DFT results

Formula	Space group	Case	observed	Functional	Remark	Result
O5TaV	Cmmm, orthorhombic	under 3 GPa pressure	-	r2SCAN	-	longest distance from O to its first shell of neighbours 1.916 Å; change in volume -2.036 %
B2 CoFe	-	-	volume = 11.66 Å³/atom (diffraction)	PBE	-	volume 12 Å³/atom
ThB6	Pm-3m	-	band gap = 0 eV (CaB6 type, a metal, no gap)	r2SCAN	-	calculated band gap 0.0 eV
ordered WS0.5SeTe0.5	P3m1, trigonal	P3m1 atomic arrangement with 10% mixed pairs	-	LDA	doubtful: it includes the strain energy of another functional's geometry	energy relative to the P3m1 order with 0% unlike pairs 4.768 meV/atom